Simulation summary

Experimentally, C6H14ClNO (P21) has a volume of 9.12 Å³/atom (293 K, diffraction). Calculations on C6H14ClNO (P21) with r2SCAN+rVV10 yield a cell volume per atom of 8 Å³ per atom.
Calculations on NaSm2US6 (R3) with r2SCAN+rVV10 shifted to the HSE06 gap yield a refractive index n (λ → ∞) of 2.31, an electronic part of the relative permittivity (εel) of 5.34, a refractive index n (λ = 589 nm) of 2.43, an optical anisotropy Δn in the long-wavelength limit of 0.018, an optical birefringence at 589 nm of 0.017 and an Abbe no. of 14.
With r2SCAN, we obtain for SrPd2Cu3 (P6/mmm) a bulk modulus B0 of 106 GPa.
With r2SCAN+rVV10, we obtain for La3GeP (Pmmn) a G-modulus of 27.5 GPa, an elastic modulus of 71.6 GPa, a Poisson's coefficient ν of 0.30, a volumetric mass density of 5.87 g/cm³, a bulk modulus B of 59.8 GPa and an elastic anisotropy (universal index) of 0.67.
With r2SCAN, we obtain for Pt7InSi2 (I4/mmm) an occupation n_5d per Pt atom of 9.0, an EF-referenced center of mass of the occupied Pt 5d partial DOS of -3.67 eV, an occupation n_5s per In atom of 1.1, an EF-referenced center of mass of the occupied In 5s partial DOS of -6.74 eV, an occupation n_5p per In atom of 2.1 and an EF-referenced center of mass of the occupied In 5p partial DOS of -4.58 eV.
When Zr2Si (I4/mcm) is measured, the volume is 19.39 Å³/atom (diffraction). With r2SCAN, we obtain for Zr2Si (Pnma) a cell volume per atom of 20 Å³ per atom.
Calculations on Zr3Pd2Al4 (C2/m) with r2SCAN yield a 400–700 nm absorption cross section per volume of a sphere in water in the small-particle limit of 16 μm²/μm³ and a 700–1350 nm absorption cross section per volume of a sphere in water in the small-particle limit of 5.7 μm²/μm³.
With r2SCAN+rVV10, we obtain for C12H12CrO6 (R3c) a formation energy from the elements of -0.4 eV atom⁻¹.
With r2SCAN, we obtain for Nb6Mo5Ir (Immm) a D(EF) with spin-orbit interaction of 0.53 per eV per atom.
With r2SCAN, we obtain for W3Al4 (I4/mmm) an ωp of 3.95 eV, a Fermi-surface rms average of vF of 3.98 ×10⁵ m/s, a λ × ρ0 of 14.0 ×10⁻¹⁶ Ω m², a smallest intraband plasma frequency of 2.21 eV, a largest intraband plasma frequency of 4.57 eV and a resistivity × MFP along the best axis of 10.7 ×10⁻¹⁶ Ω m².
Calculations on Y3Mg4Ni4 (Immm) with r2SCAN yield an electronic DOS at the Fermi energy of 0.64 per eV per atom.
With r2SCAN, we obtain for Sc8ZrN6 (R-3) a mean net atomic charge of Sc from Bader analysis of 1.50 e, a mean net atomic charge of Zr from Bader analysis of 1.97 e and a mean net atomic charge of N from Bader analysis of -2.00 e.